[DFT (PBEsol)] SnAuLuS3 (space group No. 63): conduction-band effective mass = 0.31 m0
[SevenNet-l3i5 (machine-learned potential)] HfZrRh4 (space group F-43m): formation energy per atom = -0.64 eV atom⁻¹
[DFT (r2SCAN)] Cu2O (space group No. 74), (010) in-plane biaxial strain of +1%: total energy per atom referenced to zero strain = 0.302 meV atom⁻¹, avg. in-plane stress (+ = tension) = 0.601 GPa
[GW (G0W0 from PBEsol)] AlIn5YN7 (space group No. 160), (0001) in-plane biaxial strain of +1%: calculated band gap = 1.10 eV
[DFT-LDA] PtAg (space group No. 123): density of electronic states g(E) within roughly 0.2 eV on either side of the Fermi level = 0.684 states/eV per atom
[DFT (PBEsol)] PtZrSr2O6 (space group No. 87): volume = 12.9 Å³/atom
[PET-MAD-S 1.6 (machine-learned potential)] HgZn5S5Se (space group P3m1): arithmetic mean of the Voigt and Reuss shear moduli = 27.41 GPa, isotropic Young's modulus in the Voigt–Reuss–Hill (VRH) scheme = 72.54 GPa, second-order elastic constant C11 = 104.3 GPa, second-order elastic constant C12 = 50.72 GPa, second-order elastic constant C13 = 43.54 GPa, second-order elastic constant C33 = 132.4 GPa
[SOGGA11-X] CuF3 (space group C2/m) (remark: doubtful: the result may have an error that comes from the set-up or the analysis): strong-absorption onset (α = 10 μm⁻¹) = 6.536 eV, 589 nm reflectivity = 5.657 %, 589 nm refractive index = 1.624, 193 nm refractive index = 2.306, extinction coefficient k at 193 nm = 0.022
[HISS] TaVO4 (space group No. 13): net magnetic moment μ = 0.33 μB per atom
[mBJ] CdMnSe2 (space group Cm), +0.8% biaxial strain in the (001) plane: calculated band gap = 2.07 eV
[hybrid DFT (HSE06)] MgLi3O (space group No. 221) (remark: without LO-TO splitting): highest Γ-point phonon frequency = 419 cm⁻¹
[HSE12s] Pt6CrW (space group No. 25): calculated band gap = 0.00 eV
[rVV10] C6Br4O6Ru2 (space group No. 12), +2.4% shear, axes [100] and [010] (remark: doubtful): harmonic average of the effective mass of holes over crystal directions = 5.444 m0
[PBEsol+D3(BJ)] SnSrO3 (space group No. 74): conduction-band effective mass = 0.35 m0
[TASK] InCuBe2Te4 (space group No. 121): harmonic average of the effective mass of holes over crystal directions = 0.312 m0
[DFT (r2SCAN)] InSc2N (space group No. 166): a-axis length = 3.274 Å, length of lattice vector c = 22.23 Å, calculated density = 5.279 g cm⁻³, mean NN distance = 2.465 Å
[hybrid DFT (HSE06)] Sn3PbTe4 (space group Pm-3m), at 1.5 GPa: volume = 31.7 Å³/atom
[MACE-MPA-0+D3(BJ) (machine-learned potential)] Li9NTe3 (space group Pm-3m): B0 = 41 GPa
[hybrid DFT (HSE06)] Ag2KCs3P2 (space group No. 6): formation energy per atom = -0.33 eV atom⁻¹
[DFT (PBEsol)] Fe2BaP4O14 (space group No. 15) (remark: not the ground state): calculated band gap = 0.84 eV
[SOGGA11] SnCa6SiO2 (space group No. 123): lowest zone-centre optic mode frequency (negative when imaginary) = 24.93 cm⁻¹
[DFT (r2SCAN)] Pd4Hf3Si4 (space group No. 71): formation energy per atom = -0.86 eV atom⁻¹
[hybrid DFT (HSE06)] SrS3 (space group No. 41), (001) in-plane biaxial strain of -1.2%: calculated direct band gap = 2.218 eV, harmonic average of the effective mass of holes over crystal directions = 0.767 m0, total energy per atom referenced to zero strain = 1.205 meV atom⁻¹, avg. in-plane stress (+ = tension) = -0.564 GPa
[PET-OMAD-S (machine-learned potential)] Cd2SnSe3S (space group P1): volume = 27.0 Å³/atom
[DFT (PBEsol)] Sb4S3Se3, 2D sheet (remark: doubtful): ionization potential = 5.46 eV
[DD-RSH-CAM] Kr (space group Fm-3m), at 2 GPa: calculated band gap = 11.90 eV [expt.: Kr (solid) at ambient pressure: band gap 11.6 eV (between occupied and unoccupied single-particle bands)]
[SevenNet-0 (machine-learned potential)] Ga4Ca2Sr (space group No. 71) (remark: without LO-TO splitting): highest Γ-point phonon frequency = 168 cm⁻¹
[v2-sregTM] WAlO4 (space group C2/m), +2.4% biaxial strain in the (001) plane (remark: doubtful): harmonic average of the effective mass of holes over crystal directions = 6.594 m0
[LAK] KCsGe2As2 (space group No. 156): volume = 30.6 Å³/atom
[DFT (r2SCAN)] Cr4Zn2CN (space group P-3m1) (remark: without LO-TO splitting): highest Γ-point phonon frequency = 706 cm⁻¹
[DFT (r2SCAN)] MoTi5 (space group No. 38): calculated band gap = 0.00 eV
[r2SCAN+rVV10] β-FeSi2, pressurized to 2 GPa: harmonic average of the effective mass of holes over crystal directions = 0.266 m0 [expt.: FeSi2 (Cmce) at ambient pressure: hole mass 0.9 m_e (multi-band fit to Udono's measured conductivity)]